indium monobismuthide (space group No. 225) | PET-OMAD-S (machine-learned potential) | heat of formation 0.05 eV/atom
K4NaLiB2P4 (space group Cm), at 2 GPa | LDA | harmonic mean of the directional hole effective masses 0.934 m_e
C16H4Cl4N4 (space group P-1), at 4 GPa | r2SCAN+D3(BJ) | average volume per atom 10.5 Å³/atom [expt.: C16H4Cl4N4 (P-1) at ambient pressure: volume 12.89 Å³/atom (296 K, diffraction)]
VCo3 (space group Pm-3m), +1% biaxial strain in the (111) plane | MEAM (force field) | average volume per atom 11.3 Å³/atom [expt.: unstrained VCo3 (P6/mmm): volume 11.21 Å³/atom (diffraction)]
Ag<sub>3</sub>CuS<sub>8</sub>Si<sub>2</sub>Zn<sub>2</sub> (space group No. 1), -2% uniaxial strain along [010] | r²SCAN | average volume per atom 19.9 Å³/atom
C<sub>16</sub>F<sub>8</sub>I<sub>2</sub> (space group No. 14), at 4 GPa | HSE06+D3(BJ) | calculated bandgap 2.68 eV
Cd<sub>3</sub>SeTe<sub>5</sub>Zn<sub>3</sub> (space group No. 156) | PET-MAD-S 1.6 (machine-learned potential) | C<sub>44</sub> 14.48 GPa | Poisson's ratio ν<sub>H</sub> in the Hill approximation 0.319 | polycrystalline longitudinal elastic wave velocity v<sub>l</sub> 3.431 km s⁻¹ | transverse wave speed c<sub>T</sub> in a polycrystalline solid 1.768 km s⁻¹ | Θ<sub>D</sub> (elastic) 188.1 K
Rh<sub>2</sub>ScTe<sub>2</sub>Yb (space group No. 115) | r²SCAN (remark: doubtful: two programs disagree under PBEsol) | DOS near E<sub>F</sub> (about ±0.2 eV) 0.535 states/eV per atom